First-principles data

1. Fe2 Ni3 Ru3 (Pmmm, #47): PBEsol mean atomic volume 11.7 A^3/atom
2. Cu6 Nb1 Se8 Ta1 (P$\bar{4}$2m, #111): PBE+rVV10L calculated min. direct gap 1.655 eV
3. orthorhombic KGdF$_{4}$: PBE+U cell length a 6.218 Å, unit-cell edge length b 3.697 Å, unit-cell parameter c 15.69 Å
4. alpha-cesium tin iodide, uniaxially strained by +1.6% along [001], zero transverse strain: PBE calculated band gap 0.53 eV
5. AuAg3In3Ga (Amm2): PBE mean atomic volume 20.5 A^3/atom
6. HfGe2TiO8 (Cmmm), on the lattice of HfZr2TiO8: PBE mean nearest-neighbour distance 2.032 Å, mean distance between the germanium site and the 6 closest atoms 2.050 Å
7. orthorhombic tridymite (silica) (C222$_{1}$, #20), -1% strain applied along the [010] axis: LDA mean atomic volume 12.8 A^3/atom; vs experiment: unstrained SiO2 (C2221): volume 15.08 Å³/atom (diffraction)
8. Hf1 Nb3 Si4 (Pmmm, #47): PET-OMAD-S (machine-learned potential) mean atomic volume 15.9 A^3/atom
9. Ag1 Ni1 (R$\bar{3}$m, #166): PBEsol enthalpy of formation 0.27 eV/atom
10. Al1 Ga1 O1 S5 Sc2 (Cm, #8): MACE-MPA-0 (machine-learned potential) (remark: without LO-TO splitting) highest optical phonon frequency at Γ 532 cm-1
11. As3 Ga2 In1 (Imm2, #44), 1 GPa: HSE06 calculated band gap 1.05 eV
12. As2 P1 Pd4 Sb1 Sr2 (P4mm, #99), biaxial ε$_{∥}$ = +0.8%, (100) plane: PBEsol mean atomic volume 20.4 A^3/atom
13. In1 N6 Sc2 Y3 (Cm, #8): r2SCAN calculated band gap 1.05 eV
14. MgZnSSe (P3m1): r2SCAN mean atomic volume 22.7 A^3/atom
15. S1 Se1 Ti1 (P6$_{3}$mc, #186), in the unit cell of SnSSe: PW91 calculated min. direct gap 0.241 eV
16. Cu3 K1 Mn1 S4 (P$\bar{4}$3m, #215): LDA (remark: doubtful: it includes the strain energy of another functional's geometry) enthalpy of formation -0.54 eV/atom
17. Ca1 Cl2 O2 Ti1 (Pmm2, #25): LDA (remark: doubtful: it includes the strain energy of another functional's geometry) enthalpy of formation -2.77 eV/atom
18. Ni3Bi4 (C2/m), +2% biaxial strain in the (001) plane: PBE mean atomic volume 21.9 A^3/atom
19. α-quartz GeO2 (P3221): PBE+D3 calculated min. direct gap 3.502 eV; vs experiment: band gap 6.6 eV (hexagonal, quartz type)
20. Bi1 Cs2 F6 Hg1 (Fm$\bar{3}$m, #225), 3 GPa: PBE calculated band gap 0.00 eV
21. Ba2 Se3 Te3 Zr2 (P$\bar{6}$m2, #187): BLYP DOS within ~0.2 eV of E$_{F}$ 0.287 states/eV per atom
22. Cd2MnO4 (Fmmm), at 7.5 GPa: r2SCAN maximum site-projected spin moment 2.664 μB
23. Ba1 Co2 O7 Sb2 (C2, #5): r2SCAN net magnetic moment μ 0.00 μ_B/atom
24. HfSSe, sheet: PET-MAD-S 1.6 (machine-learned potential) minimum optical phonon frequency ω$_{min}$ at the Γ point (imaginary modes negative) 114.7 cm-1